- Fe3Co2 (I4/mmm), +0.75% biaxial strain in the (001) plane: PET-OMat-S (machine-learned potential) volume 11.6 Å³ per atom
- AlB2-type TiB2, under an applied pressure of 16 GPa: CHGNet 0.3.0 (machine-learned potential) volume 8.1 Å³ per atom [experimental value: TiB2 (P6/mmm) at ambient pressure: volume 8.59 Å³/atom (diffraction)]